First-principles data

When CrSi2 (P6422) is measured, the highest zone-centre phonon is 456 cm⁻¹ (single crystal, 295 K, circularly polarised Raman). PW91 predicts that chromium disilicide (CrSi2) [Fm-3m, cubic] (remark: without LO-TO splitting) has a highest Γ-point phonon frequency of 307 cm⁻¹. MACE-MPA-0 (machine-learned potential) gives LaScNb2O8 [I-4, tetragonal] (remark: without LO-TO splitting) a highest Γ-point phonon frequency of 765 cm⁻¹. AM05 gives ScBN2 [P3m1] (remark: without LO-TO splitting) a highest Γ-point phonon frequency of 1070 cm⁻¹. PET-OMat-S (machine-learned potential) gives Zr4Al2CN [P-3m1, trigonal] (remark: without LO-TO splitting) a highest Γ-point phonon frequency of 575 cm⁻¹. DFT (PBE) gives Pb2TiSnO6 [P4/mmm, tetragonal] (remark: without LO-TO splitting) a highest Γ-point phonon frequency of 697 cm⁻¹. In experiments on unstrained ZrSiO4 (zircon, tetragonal, I41/amd), the highest zone-centre phonon is 1008 cm⁻¹ (Raman spectroscopy). DFT (PBE) gives zirconium(IV) silicate (ZrSiO4) [Cmmm, orthorhombic] (same cell size and shape as GeSiO4) (remark: without LO-TO splitting) a highest Γ-point phonon frequency of 1039 cm⁻¹. MACE-MPA-0 (machine-learned potential) gives rock-salt vanadium(IV) carbide (at p = 3 GPa) (remark: without LO-TO splitting) a highest Γ-point phonon frequency of 478 cm⁻¹. PET-MAD-S 1.6 (machine-learned potential) gives CdHgZnS3 [P3m1, trigonal] ((0001) in-plane biaxial strain of +2%, no out-of-plane cell relaxation) (remark: without LO-TO splitting) a highest Γ-point phonon frequency of 308 cm⁻¹. DFT (PBEsol) gives Ca2LaNbO6 [Fm-3m] (remark: without LO-TO splitting) a highest Γ-point phonon frequency of 855 cm⁻¹. DFT (LDA) predicts that In2PBr [P-6m2, hexagonal] (remark: without LO-TO splitting) has a highest Γ-point phonon frequency of 353 cm⁻¹. Experiment gives Rb3NbO8 (I-42m) a highest zone-centre phonon of 838 cm⁻¹ (powder, Raman). DFT (PBEsol) predicts that Rb3NbO8 [I-42m, tetragonal] (remark: without LO-TO splitting) has a highest Γ-point phonon frequency of 911 cm⁻¹. PET-OMat-S (machine-learned potential) gives B20 cobalt monogermanide [P213, cubic] (remark: without LO-TO splitting) a highest Γ-point phonon frequency of 281 cm⁻¹. DFT (PBE) predicts that ordered AlP0.5As0.25Sb0.25 [Pmm2, orthorhombic] ([100] axis strained uniaxially by +0.5%) (remark: without LO-TO splitting) has a highest Γ-point phonon frequency of 388 cm⁻¹. DFT (PBEsol) predicts that Ti2TaVSi4 [Pmmm, orthorhombic] (remark: without LO-TO splitting) has a highest Γ-point phonon frequency of 414 cm⁻¹. Stillinger-Weber (force field) gives ordered CdS0.25Se0.5Te0.25 [Pm, monoclinic] (remark: without LO-TO splitting) a highest Γ-point phonon frequency of 354 cm⁻¹. DFT (PBE) gives AsAlO3 [R3m] (remark: without LO-TO splitting) a highest Γ-point phonon frequency of 741 cm⁻¹. DFT (LDA) gives ordered Ba0.5Ca0.5HfO3 [P4/mmm, tetragonal] (remark: without LO-TO splitting) a highest Γ-point phonon frequency of 843 cm⁻¹. DFT (PBEsol) predicts that GaAl2N3 [P3m1] (+1.5% shear strain between [11-20] and [1-100]) (remark: without LO-TO splitting) has a highest Γ-point phonon frequency of 773 cm⁻¹. MACE-MPA-0 (machine-learned potential) predicts that Cs2CuBiCl6 [P4/mmm] (remark: without LO-TO splitting) has a highest Γ-point phonon frequency of 206 cm⁻¹. DFT (PBE) predicts that ordered Cd0.5Zn0.5Te [P3m1, trigonal] (+1.5% biaxial strain parallel to (0001)) (remark: without LO-TO splitting) has a highest Γ-point phonon frequency of 163 cm⁻¹. DFT (PBE) predicts that ordered GaP0.25As0.5Sb0.25 [Pm, monoclinic] (remark: without LO-TO splitting) has a highest Γ-point phonon frequency of 324 cm⁻¹. revPBE+D3(BJ) predicts that Mg4As2S [P-6m2, hexagonal] (remark: without LO-TO splitting) has a highest Γ-point phonon frequency of 458 cm⁻¹. DFT (PBE) gives GaY2N3 [P3m1, trigonal] (remark: without LO-TO splitting) a highest Γ-point phonon frequency of 644 cm⁻¹. Stillinger-Weber (force field) gives ordered Cd0.5Hg0.5S0.25Te0.75 [Pm, monoclinic] (remark: without LO-TO splitting) a highest Γ-point phonon frequency of 329 cm⁻¹. optB88-vdW gives a 2D slab of zirconium nitride bromide (ZrNBr) (biaxial strain ε∥ = +2%) (remark: without LO-TO splitting) a highest Γ-point phonon frequency of 601 cm⁻¹. Measurements on Ge (P63/mmc) find a highest zone-centre phonon of 299 cm⁻¹ (4-layer polytype, powder, Raman). DFT (PBE) gives hexagonal-diamond Ge [P63/mmc] (remark: without LO-TO splitting) a highest Γ-point phonon frequency of 271 cm⁻¹. Experiment gives unstrained SiO2 (rutile (stishovite), P42/mnm) a highest zone-centre phonon of 967 cm⁻¹ (Raman scattering). DFT (PBEsol) gives stishovite (SiO2) [P42/mnm] (+1.5% uniaxial strain along [100]) (remark: without LO-TO splitting) a highest Γ-point phonon frequency of 916 cm⁻¹. MACE-MPA-0 (machine-learned potential) predicts that SrSnTi2O6 [P4mm] (remark: doubtful: it relaxed to a cell whose proportions differ from the given one's by over 8%; without LO-TO splitting) has a highest Γ-point phonon frequency of 851 cm⁻¹. PBE+D3(BJ) predicts that MoWS4 [P-6m2] (+1% biaxial strain in the (0001) plane) (remark: without LO-TO splitting) has a highest Γ-point phonon frequency of 462 cm⁻¹. PET-OMAD-S (machine-learned potential) predicts that K2Be2AsP [P-6m2] (remark: without LO-TO splitting) has a highest Γ-point phonon frequency of 578 cm⁻¹. DFT (PBE) predicts that hafnium(III) nitride (HfN) [Fm-3m, cubic] (same cell size and shape as TiN) (remark: without LO-TO splitting) has a highest Γ-point phonon frequency of 671 cm⁻¹. DFT (LDA) gives a sheet of NbSe2 (-0.5% biaxial strain in its plane) (remark: without LO-TO splitting) a highest Γ-point phonon frequency of 298 cm⁻¹.